DFT results

crystal; space group; case; observed; functional; remark; result
In2BNP2; Cm; -; -; PBEsol; -; B0 105 GPa
Sr2AlO3H; I4mm; -; -; HISS+SOC; -; theoretical minimum direct band gap 6.713 eV
Na2Li2SrP2; R-3m; -; -; HSE06; without LO-TO splitting; maximum zone-center phonon frequency (no LO-TO splitting) 383 cm⁻¹
CBiO3; R-3m; -; -; LDA; -; E_form -1.39 eV/atom
IrAg7; Fm-3m; -; -; CHGNet 0.3.0 (machine-learned potential); -; softest optical mode frequency at q = 0 (negative if unstable) 55.38 cm⁻¹
Ag2CdGeSe3S; Cm; -; -; PET-MAD-S 1.6+D3(BJ) (machine-learned potential); -; "polycrystalline transverse sound velocity 1.498 km s⁻¹; Debye temperature derived from elastic moduli 172.4 K"
Tl3VSe4; I-43m; -; -; r²SCAN; -; E_form -0.66 eV/atom
AgGa4AlS8; P-42m; -; -; SevenNet-l3i5+D3(BJ) (machine-learned potential); -; softest optical mode frequency at q = 0 (negative if unstable) 50.62 cm⁻¹
Ti4O; Pm-3m; -; -; TM; -; atomic volume 14.3 Å³/atom
CdZn5S4Se2; P3m1; under +1.12% shear between [11-20] and [1-100]; -; PBEsol+D3(BJ); -; theoretical minimum direct band gap 0.670 eV
CaSiSeO6; P312; -; -; HSE06; -; atomic volume 10.9 Å³/atom
HfTiZn; P4/nmm; -; -; HSE06; -; E_form -0.16 eV/atom
RuIn3; P4_2/mnm; ε_biax = +1.2% in the (110) plane; -; r²SCAN; -; out-of-plane strain ε⊥ for the (110) orientation -0.781 %
α-TeO2; P41212; +2.4% uniaxial strain along [100]; unstrained TeO2 (alpha-TeO2 (paratellurite), P41212): smallest direct gap 3.79 eV (powder, diffuse reflectance spectroscopy); PBEsol; -; theoretical minimum direct band gap 2.959 eV
SrGe2Br6; C2/m; -; -; r²SCAN+rVV10; -; "lattice parameter a 17.20 Å; cell length b 4.174 Å; lattice constant c 8.030 Å; crystal density 4.146 g/cc; mean nearest-neighbour distance 2.822 Å; angle between the a and c axes of the conventional cell 98.24 degrees"
CaMgS2; R-3m; -; -; r²SCAN; -; E_form -2.04 eV/atom